DFT results

crystal & symmetry & system & functional & remark & volume per atom [A^3/atom] & measured \\
\hline
HfAg5Sn2 & Pmm2 & -1% biaxial strain in the (100) plane & DFT (r2SCAN) & - & 19 & - \\
AlBP2 & #187 & - & DFT (LDA) & - & 19 & - \\
TiMo3Ge8 & #6 & -3% uniaxial strain along [100] & PET-OMAD-S (machine-learned potential) & - & 15 & - \\
AlNbN2Br2 & #6 & +1% biaxial strain in the (100) plane & PBE+D3(BJ) & - & 18 & - \\
BiVO4 & #115 & at 20 GPa & DFT (PBE) & - & 10 & BiVO4 (Pbcn) at ambient pressure: volume = 13.44 Å³/atom (diffraction) \\
InGaAsSb & Pmm2 & - & DFT (PBEsol) & - & 28 & - \\
BaSi2 & #166 & - & MACE-MPA-0 (machine-learned potential) & - & 26 & BaSi2 (P-3m1): volume = 25.20 Å³/atom (diffraction) \\
Zn5S4Se & #119 & - & DFT (PBEsol) & - & 20 & - \\
Zr5TiN6 & #12 & +3% uniaxial strain along [001] & DFT (PBEsol) & - & 12 & - \\
Au2ClBr & I41md & - & DFT (PBE) & - & 30 & - \\
CoCaCr4O8 & F-43m & - & rigid-ion Morse (force field) & not the ground state & 11 & - \\
Tl2PbSnF6 & #123 & - & DFT (r2SCAN) & - & 21 & - \\
NbTa & #221 & - & DFT (PBE) & - & 18 & - \\
Cd3Hg3S5Se & #156 & - & Stillinger-Weber (force field) & - & 25 & - \\
Sr2TiN2Br2 & #139 & +0.8% uniaxial strain along [001] & DFT (PBE) & - & 22 & - \\
InGa2As3 & #156 & - & PET-MAD-S 1.6+D3(BJ) (machine-learned potential) & - & 24 & - \\